First-principles data

As measured, TlCl (Pm-3m) has a bulk modulus of 24 GPa (adiabatic). We ran MS2 on TlCl (Pm-3m) and found that its K0 is 29 GPa.

Experiment gives Ge3N4 (Fd-3m) a bulk modulus of 322 GPa (laser ultrasonics). When spinel Ge₃N₄ is calculated with r2SCANh, the K0 is 261 GPa.

When BeAl2O4 (Pnma) is measured, the bulk modulus is 242 GPa (olivine, single crystal, 300 K, isothermal, K' fixed at 4, natural sample, high-pressure X-ray diffraction). We ran rVV10 on BeAl2O4 (Pnma) and found that its K0 is 212 GPa.

When HfGeO4 (I41/a) is measured, the bulk modulus is 242 GPa (high-pressure angle-dispersive powder X-ray diffraction). We ran r2SCAN on tetragonal HfGeO₄ (I4₁/a, tetragonal) and found that its K0 is 238 GPa.

When LaB6 (Pm-3m) is measured, the bulk modulus is 173 GPa (CaB6 type). We ran MS2 on LaB6 (Pm-3m) and found that its K0 is 184 GPa.

When AlN (P63mc) is measured, the bulk modulus is 207.9 GPa (hexagonal). When wurtzite AlN (P63mc) is calculated with PET-MAD, Reuss's bound at 300 K, on a structure that the potential relaxed and DFT didn't, the K0 is 185 GPa.

Measurements on Tc (P63/mmc) find a bulk modulus of 288 GPa (X-ray diffraction in a diamond anvil cell to 67 GPa). We ran revTPSS on hcp Tc (P6₃/mmc, hexagonal) and found that its K0 is 327 GPa.

Measurements on MnWO4 (P2/c) find a bulk modulus of 131 GPa (single crystal, high-pressure single-crystal diffraction of Macavei and Schulz). We ran r2SCAN+U, under hydrostatic pressure on monoclinic MnWO₄ (manganese tungsten oxide) (P2/c, monoclinic) and found that its K0 is 138 GPa.

As measured, Zn (P63/mmc) has a bulk modulus of 69.4 GPa. We ran optB86b-vdW on hcp Zn (P6₃/mmc, hexagonal) and found that its K0 is 71 GPa.

Experiment gives KTaO3 (Pm-3m) a bulk modulus of 235 GPa (cubic perovskite, adiabatic). When cubic KTaO₃ is calculated with HSEsol, the K0 is 223 GPa.

Experimentally, WB4 (hexagonal hP10, P63/mmc) has a bulk modulus of 262.5 GPa (single crystal, 295 K, single-crystal X-ray diffraction under pressure to 54 GPa). When hexagonal WB₄ (tungsten boride) (P6₃/mmc, hexagonal) is calculated with r2SCAN0, the K0 is 322 GPa.

When SnSe (Pnma) is measured, the bulk modulus is 31 GPa (isothermal). When orthorhombic SnSe (Pnma, orthorhombic) is calculated with HSE06+D3, the K0 is 42 GPa.

In the lab, NaNiO2 (C2/m) shows a bulk modulus of 119.6 GPa (monoclinic Jahn-Teller distorted layered, 290 K, high-pressure neutron powder diffraction). When O'3-NaNiO₂ (C2/m, monoclinic) is calculated with r2SCAN+D4, the K0 is 133 GPa.

In experiments on NaI (Fm-3m), the bulk modulus is 14.7 GPa (powder, isothermal, static compression). When cubic NaI (sodium iodide) (Fm-3m, cubic) is calculated with optB86b-vdW, the K0 is 17 GPa.

As measured, NdPO4 (P21/c) has a bulk modulus of 127 GPa (polycrystal). We ran PBE0 on monoclinic NdPO₄ and found that its K0 is 122 GPa.

In the lab, CaCO3 (R-3c) shows a bulk modulus of 76.1 GPa (Brillouin spectroscopy). We ran PBEsol, Reuss's bound, as under hydrostatic pressure on calcite CaCO3 (R-3c) and found that its K0 is 77 GPa.